First-principles data

According to DFT-r2SCAN, GeSi (space group P-6m2, hexagonal) has a volume of 21 Å³ per atom.

At the r²SCAN+SOC level, AsLa2Te (space group R-3m, rhombohedral) ((11-20) plane strained biaxially by +1%) shows a volume of 32 Å³ per atom.

According to DFT-r2SCAN, Cd5MgS4Se2 (space group P-3m1, trigonal) has a volume of 21 Å³ per atom.

At the rev-vdW-DF2 level, B2C8HgN8 (space group P-3m1, trigonal) shows a volume of 17 Å³ per atom.

At the PET-OMAD-S (machine-learned potential) level, Ir2PdZn3 (space group Cmmm, orthorhombic) shows a volume of 13 Å³ per atom.

At the CHGNet 0.3.0 (machine-learned potential) level, BaTiO3 (space group Amm2) shows a volume of 14 Å³ per atom. When it is measured, the volume is 12.87 Å³/atom (diffraction).

At the DFT-HSE06 level, CdOSrTe (space group Cmc2_1, orthorhombic) shows a volume of 27 Å³ per atom.

According to DFT-r2SCAN, Ru2WZn (space group Fm-3m, cubic) (under 2.5 GPa pressure) has a volume of 14 Å³ per atom.

According to DFT-HSE06, CoRuTa (space group P6_3/mmc, hexagonal) (under 6 GPa pressure) has a volume of 13 Å³ per atom.

According to mBEEF, Al3CoRh2Ti3 (space group P-62m, hexagonal) has a volume of 14 Å³ per atom.

At the DFT-PBEsol level, Br5ClFr2Mn2 (space group Amm2, orthorhombic) (remark: not the ground state) shows a volume of 32 Å³ per atom.

At the r²SCAN+D3(BJ)-ATM level, Ba2O6SrW (space group Fm-3m, cubic) shows a volume of 16 Å³ per atom.

According to r²SCAN+D3(BJ), In5As4Sb (space group Imm2) has a volume of 29 Å³ per atom.

At the DFT-PBEsol level, PdInSn (space group P42/mmc) shows a volume of 22 Å³ per atom.

According to vdW-DF2, ZnO (space group F-43m) (+1.6% biaxial strain in the (110) plane) has a volume of 13 Å³ per atom. Experimentally, unstrained ZnO (P63mc) has a volume of 11.90 Å³/atom (293 K, diffraction).

According to DFT-PBEsol, BaCaLi2P2 (space group P-3m1, trigonal) has a volume of 21 Å³ per atom.

At the DFT-PBEsol level, AlIn3P4 (space group Amm2, orthorhombic) shows a volume of 24 Å³ per atom.

According to rVV10, GaInS2Se (space group Cmc2_1, orthorhombic) has a volume of 24 Å³ per atom.

According to optB88-vdW, C2Ge2Nb3Ti (space group P3m1, trigonal) has a volume of 14 Å³ per atom.

According to DFT-PBEsol, Ca5SSe4 (space group Immm) has a volume of 25 Å³ per atom.

According to DFT-HSE06, AlCdGaSSe3 (space group P1, triclinic) ((001) plane strained biaxially by +2%) has a volume of 26 Å³ per atom.

According to DFT-r2SCAN, AlIn3N4 (space group P-43m, cubic) has a volume of 14 Å³ per atom.

At the DFT-PBEsol level, SrAuF5 (space group P-1) shows a volume of 17 Å³ per atom.

According to PBEsol+D3(BJ), CsCaCl3 (space group P4/mbm) has a volume of 29 Å³ per atom.